DFT results

Within DFT-PBEsol, the (100) surface of TaNiP (Pnma) (9.1 Å film) is found to have a density of states within about 0.2 eV of the Fermi level of 0.595 states/eV per atom.
The (11-20) surface plane of AuCuSn2 (R-3, No. 148) (t_film = 11.0 Å) was studied in hybrid DFT (HSE06), where its density of states within about 0.2 eV of the Fermi level equals 0.352 states/eV per atom.
The (100) surface plane of SrCoNiP2 (I-4m2, No. 119) (t_film = 3.8 Å) was studied in DFT-PBEsol, where its density of states within about 0.2 eV of the Fermi level equals 0.759 states/eV per atom and its largest spin moment on one atom equals 0.000 μB.
The (001) surface of Ru4Ir4Ni (I4/mmm) (7.5 Å film) was studied in BEEF-vdW, where its density of states within about 0.2 eV of the Fermi level equals 1.264 states/eV per atom.
Cu3Au-type PtNi3 was studied in hybrid DFT (HSE06), where its density of states within about 0.2 eV of the Fermi level equals 0.429 states/eV per atom, its spin polarisation near the Fermi level equals -41.43 % and its largest spin moment on one atom equals 0.942 μB.
Within optB88-vdW, a thin (11-20)-oriented layer of TiMoC (thickness ≈ 8 Å, Zr substituted for the outermost Ti) is found to have a density of states within about 0.2 eV of the Fermi level of 0.765 states/eV per atom.
Within hybrid DFT (HSE06), a thin (11-20)-oriented layer of InGa4Bi (thickness ≈ 7 Å, Sn substituted for the outermost Ga) (remark: doubtful) is found to have a density of states within about 0.2 eV of the Fermi level of 0.457 states/eV per atom.
The (100) surface of BaIr2BAs (I4mm) (6.0 Å film) was studied in DFT-PBEsol (remark: doubtful), where its density of states within about 0.2 eV of the Fermi level equals 0.480 states/eV per atom.
Within DFT (r2SCAN), RuRhAlSi (F-43m, No. 216) is found to have a density of states within about 0.2 eV of the Fermi level of 0.297 states/eV per atom and a mean Fermi velocity of 3.937 10⁵ m/s.
The (11-20) surface plane of LaAu2In (P63/mmc, No. 194) (t_film = 12.0 Å) was studied in BEEF-vdW, where its density of states within about 0.2 eV of the Fermi level equals 0.741 states/eV per atom.
Within DFT-PBEsol, the (0001) surface plane of Ti6Sn2O (P-3m1, No. 164) (t_film = 9.4 Å) is found to have a density of states within about 0.2 eV of the Fermi level of 1.328 states/eV per atom.
In the lab, PrRh2Si2 (I4/mmm) shows an ordered moment of 2.99 μB (polycrystal, for Pr, neutron diffraction). Within DFT-PBEsol, PrRh2Si2 (I4/mmm, No. 139) is found to have a density of states within about 0.2 eV of the Fermi level of 1.438 states/eV per atom, a spin polarisation near the Fermi level of 64.82 % and a largest spin moment on one atom of 1.953 μB.